Simulation summary

DFT-r2SCAN predicts that tungsten-site tantalum (Ta_W) (site 1 of 3) in W3MoO12 in #75 (1/6 substitution) (remark: doubtful: the moment doesn't fit the electron count, so bands are partly filled on this k-mesh) has a total magnetization of the cell of 0.555 μ_B and a maximum local spin moment of 0.066 μ_B.

DFT-PBE predicts that carbon-site boron (B_C) in Hf5C2N3 in #12 (1/6 substitution) has a density of states within about 0.4 eV of the Fermi energy of 0.227 states/eV per atom.

DFT-PBE predicts that calcium-site rubidium (Rb_Ca) (site 1 of 2) in Ca2ZnGe3H2 in #6 (1/8 substitution) has a density of states within about 0.4 eV of the Fermi energy of 0.115 states/eV per atom.

DFT-PBE gives Na2InAgH4O4 in I-42m (remark: doubtful: the cell and its end members may not have kept one structure) an excess enthalpy over a mechanical mixture of C2 NaInH2O2 and C2 NaAgH2O2 of 13.08 meV per atom.

DFT-r2SCAN predicts that Pb4Te3Se in #221 has a mass density of 7.962 g cm⁻³, a mean nearest-neighbour distance of 3.228 Å, an a of 6.457 Å, an average distance from Te to its 6 nearest neighbors of 3.228 Å and an average distance from Se to its 6 nearest neighbors of 3.228 Å.

SevenNet-0 (machine-learned potential) predicts that Mg2HfSnO6 in R3 has a shear modulus (VRH average) of 79.20 GPa, an aggregate Young's modulus Y (VRH) of 203.3 GPa, a C11 of 269.1 GPa, a C12 of 114.2 GPa, a C13 of 101.3 GPa and a C33 of 239.7 GPa.

DFT-PBEsol gives the (110) surface of Sr2HfSiO6 in #225 (8.2 Å slab) an ionization potential (IP) of 5.19 eV.

DFT-PBEsol predicts that the (010) surface of AuAl in P21/m (3.5 Å film) (remark: doubtful: it includes the strain energy of another functional's geometry) has an E_surf of 1.03 J/m².

DFT (LDA) gives WSiGe in #65 an a of 4.580 Å, a lattice parameter b of 7.948 Å and a unit cell dimension c of 4.575 Å.

PET-OMat-S (machine-learned potential) gives WC-type vanadium(III) nitride a V/N of 8.6 A^3/atom. When VN (Fm-3m) is measured, the volume is 8.79 Å³/atom (diffraction).

DFT-r2SCAN gives a neutral O interstitial in ScAlN2 in P3m1 (36-atom cell, from the pure elements) (remark: doubtful: it includes the strain energy of another functional's geometry) an E_form of -0.66 eV.

DFT-PBE gives Al3In5O12 in P1 an electron band mass of 0.21 mₑ.